* Hf$_2$NiP (10$\bar{1}$) (P2$_1$/m, No. 11): RPBE ΔE_O (RPBE) -1.73 eV, ΔE_N (RPBE) -1.78 eV, nitrogen adsorption energy minus oxygen adsorption energy calculated with the RPBE functional -0.05 eV
* ErIn(BO3)2 (R-3): HSE06 hybrid DFT (remark: 4f levels left out) calculated smallest direct band-gap energy E$_g$,dir 6.22 eV, calculated band gap in the presence of spin-orbit coupling 5.77 eV
* Ba(ClO$_3$)$_2$·H$_2$O (C2/c, No. 15): r2SCAN+rVV10 average volume per atom 13.3 Å³ per atom [experiment: volume 13.68 Å³/atom (diffraction)]
* Ta$_2$Pd (Fmmm, No. 69), temperature: 1400, phases: crystal: r2SCAN+rVV10 crystal volume V at T = 1400 K from ab initio MD 17.18 Å³ per atom
* pyrochlore Y$_2$Mn$_2$O$_7$, neutral yttrium vacancy, Y-rich conditions: r2SCAN meta-GGA E$_f$ 13.20 eV
* In$_7$AlSb$_8$ (F$\bar{4}$3m, No. 216), phosphorus in an interstitial position: the study of a defect (r2SCAN+rVV10, against HSE06's band edges) E$_f$(defect) at E$_F$ = (E$_V$ + E$_C$)/2 for the most favorable chemical potentials 3.53 eV, formation energy of the interstitial with the Fermi level at midgap, referenced to the pure element 2.56 eV
* Sc$_3$As$_2$ (Pnma, No. 62): r2SCAN, with faces that a learned potential relaxed and DFT didn't nanoparticle formation energy ΔE$_f$ at a size of 5 nm, using slab models relaxed only with a machine-learned interatomic potential -1.096 eV atom⁻¹
* HfZr3N2 (P-3m1): r2SCAN meta-GGA (remark: the magnetic order is undecided) largest atomic magnetic moment 0.06 Bohr magnetons, net magnetization 0.09 T, absolute DOS spin polarization at E$_F$ 20 %
* Sr$_2$TiPt$_7$As$_3$ (I$\bar{4}$m2, No. 119): r2SCAN meta-GGA magnetization M 0.00 Bohr magnetons per atom
* Ba$_2$LaAg$_5$S$_6$ (001) (C2/m, No. 12): r2SCAN+rVV10 (remark: may be polar) γ$_{surf}$ 0.80 J/m^2
* RuNb$_8$Mo$_3$O$_{32}$ (01$\bar{1}$) (P1, No. 1): r2SCAN meta-GGA γ$_{surf}$ 0.78 J/m^2
* 1T-zirconium ditelluride (P$\bar{3}$m1, No. 164), scheme: MBD-FI, parts: layers: HSE06+TS (on r2SCAN+rVV10's structures) interlayer binding energy at the HSE06+TS level 29.16 meV/Å^2